According to PBEsol, Mo$_{5}$MgTe$_{8}$ [#216] has a bulk modulus K of 88 GPa. At the rev-vdW-DF2 level, krypton [#166] shows an optical transition energy (median) of 12.38 eV and a ΔE vs. HCP of -0.01 meV per atom. According to HSE06, Y$_{2}$CN$_{2}$O$_{2}$ [#194] has an E$_{f}$ of -2.34 eV per atom. According to r2SCAN+rVV10, HMnOI [Pmc21] (-3% biaxial strain in the (010) plane) has a largest local magnetic moment (spin contribution) of 4.510 μ_B. As measured, unstrained C2N4O4S3 (C2/c) has a volume of 15.61 Å³/atom (293 K, diffraction). According to r2SCAN+D3(BJ), C$_{2}$N$_{4}$O$_{4}$S$_{3}$ [#15] (-2% biaxial strain parallel to (001)) has a cell volume per atom of 14.5 Å³ per atom. According to r2SCAN+rVV10, CuP$_{2}$MoSe$_{6}$ [#5] has an effective mass of electrons of 1.18 m0. At the r2SCAN level, La$_{3}$MgO [#221] (-2% [001] uniaxial strain) shows a density of states within about 0.2 eV of the Fermi energy of 0.720 states/eV per atom, a ΔE vs. the undeformed cell of 3.100 meV per atom and a longitudinal stress in uniaxial tension (+) or compression (−) of -1.816 GPa. When unstrained As (R-3m) is measured, the volume is 21.30 Å³/atom (4 K, diffraction). According to r2SCAN+rVV10, gray arsenic (+2.4% biaxial strain parallel to (0001)) has a cell volume per atom of 22.1 Å³ per atom. According to MACE-MPA-0 (machine-learned potential), Ru$_{3}$Nb$_{2}$ [#139] has a C44 of 66.19 GPa and a Poisson's ratio (Hill) of 0.401. According to LDA, InGa4Al2N7 [R3m] (remark: doubtful: it includes the strain energy of another functional's geometry) has an E$_{f}$ of -1.11 eV per atom. According to optB88-vdW, cubic perovskite CaNbO3 [Pm-3m] has an E$_{f}$ of -3.09 eV per atom. At the r2SCAN+SOC level, Au9CuAg2 [Cmmm] (at 8 GPa) shows a density of states within about 0.4 eV of the Fermi energy of 0.261 states/eV per atom. At the LDA level, Al$_{2}$Zn$_{3}$S$_{5}$Se [#146] shows a directionally averaged hole effective mass (harmonic mean) of 1.226 m0. According to HSE06+D3(BJ), C$_{6}$F$_{8}$O$_{4}$ [#2] (remark: without LO-TO splitting) has an ω$_{max}$(Γ) of 1863 1/cm. According to PBEsol, LiHg2InS4 [Pmn21] has a directionally averaged hole effective mass (harmonic mean) of 0.448 m0. According to PBEsol, AIS [#33] has an optical transition energy (median) of 4.516 eV. Experiment gives CsBr (Pm-3m) a band gap of 7.3 eV. At the GW (G₀W₀@HSE06) level, CsCl-type CsBr [Pm-3m] shows a theoretical VBM–CBM gap of 7.17 eV. According to HSE06, AlFeKH$_{6}$ [#149] (lattice parameters set to KOsAlH$_{6}$ values) has an effective mass of electrons of 1.47 m0. According to HSE06, Cu2CdSiSe2Te2 [C2] has a theoretical VBM–CBM gap of 1.32 eV. At the MACE-MPA-0 (machine-learned potential) level, AlMn$_{2}$MoB$_{4}$ [#47] shows an E$_{f}$ of -0.44 eV per atom. Experiment gives unstrained SiO2 (moganite, C2/c) a refractive index of 1.52 (at 589 nm, mean index). According to G0W0+BSE, coesite (silicon dioxide) [#15] (+1.6% biaxial strain parallel to (010)) has a refractive index at 589 nm including excitonic effects of 1.596. Experiment gives LaCoO3 (phase not stated) a saturation moment per atom of 0.12 μB (10 K, tensile-strained epitaxial film on LSAT(110), magnetization curve). At the optB86b-vdW level, lanthanum cobalt oxide [#74] shows a net magnetization of 0.00 Bohr magnetons per atom. At the PET-OMat-S (machine-learned potential) level, CuRuP [#216] shows an E$_{f}$ of -0.24 eV per atom. According to r2SCAN+rVV10, ReMo₂PtSe₈ [P2/m, no. 10] has a density of states within about 0.4 eV of the Fermi energy of 0.623 states/eV per atom.